Simulation summary

RPBE predicts that the In_Sn defect (site 2 of 2) in ordered Mg0.5Cd0.5SnO3 (space group #146) (dopant: In, 25%) (remark: doubtful) has a computed maximum gap around the Fermi energy of 1.776 eV.

r²SCAN predicts that Nb3WO8 (space group C2/m) has a density of electronic states g(E) within roughly 0.4 eV on either side of the Fermi level of 0.426 states/eV per atom.

GGA-PBEsol predicts that the neutral V_Pd defect in C15 CaPd2 (space group #227) (24-atom supercell) has an average outward breathing displacement of the defect's nearest neighbours of -0.033 Å and a maximum host-atom displacement of 0.033 Å.

GGA-PBE predicts that the neutral V_Ga defect (site 4 of 5) in Al1 Ga5 P6 (space group #6) (24-atom supercell) (remark: doubtful) has a net spin magnetisation per cell of 0.110 μB and a maximum site-projected spin moment of 0.023 μB.

GGA-PBE predicts that As1 Fe1 S1 Y1 (space group #129) has a density of electronic states g(E) within roughly 0.2 eV on either side of the Fermi level of 0.570 states/eV per atom, a DOS spin polarization near E_F of -52.33 % and a maximum site-projected spin moment of 1.869 μB.

GGA-PBE gives Bi1 Ga1 Zr2 (space group #38) (remark: doubtful: it includes the strain energy of another functional's geometry) a formation energy from the elements of -0.36 eV/atom.

In the lab, Mg0.25Zn0.75O (alloy, P63mc) shows a band gap of 3.83 eV (film, optical absorption). revPBE predicts that the neutral V_Zn defect (site 3 of 3) in ordered Mg0.25Zn0.75O (space group #160) (32-atom supercell) (remark: doubtful: the moment doesn't fit the electron count, so bands are partly filled on this k-mesh) has a computed maximum gap around the Fermi energy of 1.189 eV and a computed energy gap between occupied and unoccupied states of 0.000 eV.

PET-OMat-S (machine-learned potential) gives In2 N5 Sc2 Y1 (space group #160) a formation energy from the elements of -1.01 eV/atom.